DFT results

DFT-PBEsol gives AgCuCs$_{2}$O$_{2}$ (Fmmm) an enthalpy of formation of -0.89 eV per atom.
rVV10 gives CaOBr (C2/m) an enthalpy of formation of -2.25 eV per atom.
SevenNet-0 (machine-learned potential) gives BaMgO2 (Pnma) an enthalpy of formation of -2.56 eV per atom.
DFT-PBEsol predicts that SnZrCa$_{2}$S$_{6}$ (P2$_{1}$/c) has an enthalpy of formation of -1.42 eV per atom.
DFT-PBEsol predicts that KIrS2 (P-3m1) has an enthalpy of formation of -0.77 eV per atom.
DFT-r2SCAN gives SnGe4Si (Cm) an enthalpy of formation of 0.05 eV per atom.
vdW-DF3-opt1 predicts that Al$_{4}$InAs$_{2}$Sb$_{3}$ (Cm) (remark: doubtful: it includes the strain energy of another functional's geometry) has an enthalpy of formation of -0.28 eV per atom.
DFT-r2SCAN gives InPd (C2/m) an enthalpy of formation of -0.57 eV per atom. Experimentally, InPd (Pm-3m) has a formation enthalpy of -122.8 kJ/mol, or -0.6364 eV/atom (powder, 320 K, liquid-tin solution calorimetry).
r2SCAN-L gives SnHgCu$_{2}$Se$_{2}$Te$_{2}$ (C2) (remark: doubtful: it includes the strain energy of another functional's geometry) an enthalpy of formation of -0.22 eV per atom.
r2SCAN-L gives CsLi2BiBr6 (R-3) (remark: doubtful: it includes the strain energy of another functional's geometry) an enthalpy of formation of -1.51 eV per atom.
mBEEF gives V$_{2}$HfCaO$_{8}$ (I-4m2) (remark: doubtful: it includes the strain energy of another functional's geometry) an enthalpy of formation of -3.06 eV per atom.
DFT-HSE06 predicts that Al$_{4}$V$_{8}$CN$_{3}$ (P-3m1) has an enthalpy of formation of -0.81 eV per atom.
DFT-HSE06 predicts that Ru$_{2}$ScP$_{2}$ (I4/mmm) (remark: doubtful: it includes the strain energy of another functional's geometry) has an enthalpy of formation of -1.18 eV per atom.
SevenNet-0 (machine-learned potential) gives HfPd3Al2 (P-3m1) an enthalpy of formation of -0.85 eV per atom.
r2SCAN+D3(BJ) gives InAl4PSb4 (I-4) (remark: doubtful: it includes the strain energy of another functional's geometry) an enthalpy of formation of -0.29 eV per atom.
DFT-HSE06 gives Pd$_{3}$Pt$_{12}$Cr (P4/mmm) (remark: doubtful) an enthalpy of formation of -0.14 eV per atom.
WC predicts that Ba3Pd2Ga2 (Immm) (remark: doubtful: it includes the strain energy of another functional's geometry) has an enthalpy of formation of -0.58 eV per atom.
PET-MAD-S 1.6 (machine-learned potential) gives Al$_{3}$Pt$_{2}$SrBa (Cm) an enthalpy of formation of -0.87 eV per atom.
DFT-r2SCAN predicts that Ag$_{2}$MgSiSe$_{4}$ (I-42m) has an enthalpy of formation of -0.60 eV per atom.
WC predicts that CaSiO3 (Cmcm) has an enthalpy of formation of -3.02 eV per atom. In experiments on CaSiO3 (triclinic, P-1), the formation enthalpy is -1635 kJ/mol.
MACE-MPA-0 (machine-learned potential) gives Al$_{8}$Pd$_{7}$Ni (R3) an enthalpy of formation of -0.87 eV per atom.
DFT-r2SCAN predicts that LaLuO3 (Pnma) (remark: doubtful: it includes the strain energy of another functional's geometry) has an enthalpy of formation of -3.83 eV per atom.
DFT-HSE06 gives HgCa$_{2}$I$_{4}$ (R-3m) (remark: doubtful: it includes the strain energy of another functional's geometry) an enthalpy of formation of -1.59 eV per atom.
DFT-PBEsol predicts that SnCu$_{4}$Be$_{2}$GeS$_{8}$ (C2) (remark: doubtful: it relaxed to a cell whose proportions differ from the given one's by over 8%) has an enthalpy of formation of -0.56 eV per atom.